First-principles data

LDA+U run on BiFeO3 (R3c), under biaxial strain of +1.5% in the (0001) plane (remark: not the ground state) finished: largest spin moment on one atom = 4.144 μB; vs measured: unstrained BiFeO3 (perovskite, R3c): ordered moment 3.7 μB (for Fe, neutron diffraction)
r²SCAN run on NaVCr3O8 (Cm) finished: largest spin moment on one atom = 2.760 μB
GGA-PBE run on ZrMnNi (Amm2) finished: largest spin moment on one atom = 1.810 μB
PBE+U run on Li5Co2Fe5O12 (C2) finished: largest spin moment on one atom = 4.300 μB
GGA-PBEsol run on BaSrMnWO6 (F-43m) finished: largest spin moment on one atom = 4.135 μB
HSE run on Bi2FeAlO6 (R-3), under biaxial strain of +1% in the (0001) plane finished: largest spin moment on one atom = 4.216 μB
HSE run on Hf11VO24 (Pmm2) finished: largest spin moment on one atom = 0.786 μB
rVV10 run on NiPS3 (C2/m), +0.75% biaxial strain in the (001) plane finished: largest spin moment on one atom = 1.186 μB, energy relative to the unstrained cell = 1.121 meV/atom, mean in-plane stress, positive in tension = 1.257 GPa; vs measured: unstrained NiPS3 (monoclinic layered honeycomb, C2/m): ordered moment 1.05 μB (for Ni, quoted from earlier experiment)